Simulation summary

- SrNiGeZn2 in Cmcm, No. 63: DFT-PBEsol bulk modulus 73 GPa
- L21 TaCo2Ga, (001) plane strained biaxially by -3.6%: DFT-HSE06 mean density of states in a window of roughly ±0.2 eV centred on EF 0.158 states/eV per atom, spin polarization near the Fermi level 66.26 %, largest atomic spin magnetic moment 1.317 μB, energy relative to the unstrained structure 31.57 meV/atom, mean in-plane stress σ∥ (positive = tensile) -10.89 GPa
- Pt3Cu2 in R-3m, No. 166, at 16 GPa: optB86b-vdW mean density of states in a window of roughly ±0.2 eV centred on EF 0.795 states/eV per atom
- Mo6RhNi in Pm-3, No. 200: DFT-HSE06 calculated band-gap energy 0.00 eV
- YZrB4 in P6/mmm, No. 191: DFT-PBEsol mean density of states in a window of roughly ±0.2 eV centred on EF 0.236 states/eV per atom, Hill-averaged shear modulus GH 202.2 GPa, Young's modulus (Voigt–Reuss–Hill average) 458.1 GPa, second-order elastic constant C11 489.4 GPa, second-order elastic constant C12 45.80 GPa, second-order elastic constant C13 102.6 GPa
- VPd3 in Pm-3m, No. 221, (111) plane strained biaxially by +1.6%: DFT-HSE06 (remark: not the ground state; doubtful) energy relative to the unstrained structure -12.53 meV/atom
- Mg2NbIn in P4/mmm, No. 123: DFT (LDA) volume per atom 18.5 A^3/atom
- Ti4Fe in I4/m, No. 87, (001) plane strained biaxially by +1.6%: DFT-r2SCAN a 7.263 angstrom, lattice parameter c 2.969 angstrom, calculated density 5.245 g/cm^3, average distance from each atom to its closest neighbor 2.560 angstrom, shortest bond length from Ti to its first coordination sphere 2.560 angstrom, largest Ti–ligand distance in the first coordination shell 2.969 angstrom
- Hf2VRu in P4/mmm, No. 123: DFT-r2SCAN (remark: not the ground state) calculated density 11.95 g/cm^3, average distance from each atom to its closest neighbor 2.832 angstrom, a 3.286 angstrom, lattice parameter c 6.548 angstrom, average distance from the V site to its 8 nearest neighbors 2.863 angstrom
- NaAuBaTeSe in P2, No. 3: DFT-PBEsol low-frequency dielectric constant 12.3
- Ba2ZnH6 in P-3m1, No. 164: TM formation energy from the elements -0.45 eV/atom
- HfZrCSe in P-6m2, No. 187, in the HfZrCS lattice: DFT-HSE06 mean density of states in a window of roughly ±0.2 eV centred on EF 0.139 states/eV per atom
- BaSrLi in I4mm, No. 107: PET-MAD-S 1.6 (machine-learned potential) wavenumber of the lowest-lying optical phonon at the Brillouin zone centre (negative if imaginary) 58.01 1/cm
- Ni3Cu in P4/mmm: PBEsol+DMFT calculated band-gap energy 0.00 eV
- Y3In2Ag in P-3m1, No. 164: DFT-PBEsol longitudinal sound velocity vl (polycrystalline) 3.863 km/s, aggregate shear-wave velocity VS 1.892 km/s, θD from elastic constants 216.6 K
- VCuZn6 in P4/mmm, No. 123: DFT-r2SCAN volume per atom 13.4 A^3/atom
- Sn2PbSi in I-42d, No. 122: MACE-MPA-0 (machine-learned potential) wavenumber of the lowest-lying optical phonon at the Brillouin zone centre (negative if imaginary) 24.44 1/cm
- Ca3SiF2 in Cmcm, No. 63: DFT-PBEsol bulk modulus 46 GPa
- InCl2Br in C2/m: r²SCAN+D3(BJ) frequency of the highest optical mode at Γ in the computed cell 282.0 1/cm
- K3NaMoWO8 in P3m1, No. 156, under uniaxial strain of -0.5% in the [11-20] direction: DFT-r2SCAN (remark: without LO-TO splitting) highest phonon wavenumber at q = 0 (without LO–TO splitting) 959 1/cm
- Zn2SiO4 in I-42m, No. 121: PET-OMat-S (machine-learned potential) volume per atom 12.8 A^3/atom [experimental value: Zn2SiO4 (R-3): volume = 12.46 Å³/atom (diffraction)]
- Mg2GaPN4 in Pmn21: DFT-PBEsol formation energy from the elements -0.89 eV/atom
- NaCl in P4_2/mnm, No. 136: DFT-r2SCAN (remark: doubtful: two programs disagree under PBEsol) a 7.297 angstrom, lattice parameter c 4.579 angstrom
- ordered Mg0.8Zn0.2O in Immm, No. 71: MS2 (remark: doubtful: it includes the strain energy of another functional's geometry) formation energy from the elements -2.60 eV/atom